Computed values

wurtzite silicon carbide (+1.6% uniaxial strain along [1-100]) was studied in DFT (r2SCAN) (remark: without LO-TO splitting), where its ω_max(Γ) equals 842 cm^-1. Measurements on unstrained SiC (3-layer polytype, F-43m) find a highest zone-centre phonon of 795 cm⁻¹ (Raman).
the Pd-Cd compound Pd₇Cd [Fm3̄m, No. 225] (+1.2% uniaxial strain along [110]) was studied in MACE-MPA-0 (machine-learned potential) (remark: without LO-TO splitting), where its ω_max(Γ) equals 202 cm^-1.
CdAt₂ [R3̄m, No. 166] (at 2 GPa) was studied in rVV10 (remark: without LO-TO splitting), where its ω_max(Γ) equals 121 cm^-1.
manganese aluminum [P4/mmm, No. 123] was studied in DFT (r2SCAN) (remark: doubtful; without LO-TO splitting), where its ω_max(Γ) equals 311 cm^-1.
Within DFT (PBEsol), Sc6AlN7 [Immm] (+1.6% biaxial strain in the (001) plane, other dimensions held) (remark: without LO-TO splitting) is found to have an ω_max(Γ) of 668 cm^-1.
rock-salt tantalum monoxide was studied in DFT (PBEsol) (remark: without LO-TO splitting), where its ω_max(Γ) equals 156 cm^-1.
Within HSE06+D3(BJ), B₂S₂O₉ [C2, No. 5] (remark: without LO-TO splitting) is found to have an ω_max(Γ) of 1483 cm^-1.
the Y-Ti-Mn compound YTi₂Mn₃ [P4/mmm, No. 123] was studied in DFT (r2SCAN) (remark: doubtful; without LO-TO splitting), where its ω_max(Γ) equals 224 cm^-1.